Formula	Symmetry	System	Theory	Result	measured
Si16BC14N	P-42m	-	DFT (r2SCAN)	modulus of elasticity in shear 197 GPa; elastic modulus 455 GPa	-
Rh6Ba4O19	I23, No. 197	-	DFT (r2SCAN)	average volume per atom 14.1 Å³ per atom	-
Be4Hf3ScGe4	P-6m2, No. 187	-	phonons alone in r²SCAN, at 300 K	r2SCAN electron mean free path at 300 K 13.5 nm	-
Se2S	P21/c, No. 14	temperature: 900, bands: hse06, carriers: electrons, doping: 19	AMSET without the carriers' screening of phonons (r²SCAN's bands fitted to HSE06's, with spin-orbit coupling)	S (AMSET, ne = 10¹⁹ cm⁻³, T = 900 K) -589 μV/K; AMSET-calculated power factor (PF) at 900 K, maximised over electron concentration 10.5 μW/(cm K²); n-type PF_max at 900 K (AMSET, best axis) 28.8 μW/(cm K²); AMSET n-type PF_best/PF_worst at 900 K and the optimal doping for the best axis 31.2; maximum n-type thermoelectric figure of merit at 900 K for an assumed κL 0.67	-
Ta4BiKO4F16	Pnn2, No. 34	-	r²SCANh	calculated SOC-corrected band gap 4.63 eV; density ρ 5.17 g/cm³; signed distance to the hull of all other phases (positive above) 49 meV atom⁻¹	-
GeSi8C9	I-4m2, No. 119	temperature: 300	hybrid DFT (HSE06)	lattice thermal conductivity along the c axis at 300 K (BTE, HSE06) 236.21 W/(m·K)	-
rubidium niobate (RbNbO3)	P4mm, No. 99	-	r²SCAN+rVV10	formation energy -2.77 eV per atom	-
PtIr4OsTa3Y3Sb6	P-62m, No. 189	(11-23)-oriented surface	DFT (r2SCAN)	surface formation energy 1.12 J/m2	-
LaSnBi	Cmcm	(151) surface	DFT (r2SCAN)	electron work function 3.65 eV	-
cadmium germanium nitride (CdGeN2)	I-42d, No. 122	temperature: 300	DFT (r2SCAN)	κph ∥ c (300 K, BTE, r2SCAN) 25.19 W/(m·K)	-
Na2LiTaNb2O6	P-6m2	-	DFT (r2SCAN)	density ρ 6.79 g/cm³; signed distance to the hull of all other phases (positive above) 24 meV atom⁻¹; crystal binding energy relative to isolated atoms 5.95 eV per atom	-
Cd2CaSb2	P-3m1, No. 164	temperature: 300	Boltzmann equation in r²SCAN+rVV10	mean phonon thermal conductivity κph at 300 K calculated using r2SCAN with van der Waals corrections 2.17 W/(m·K); lowest principal lattice thermal conductivity at 300 K from the phonon Boltzmann equation with r2SCAN force constants 1.77 W/(m·K); r2SCAN Boltzmann-transport lattice thermal conductivity anisotropy (highest/lowest direction) at 300 K 1.34; mean phonon Γ/ω at 300 K (r2SCAN BTE) 3.60 %; proportion of κL due to wave-like phonon tunnelling at 300 K (Boltzmann equation, r2SCAN) 6.00 %	thermal conductivity 1.06 W/(m K) (295 K, less the electrons' part, measured total less a negligible Wiedemann-Franz part)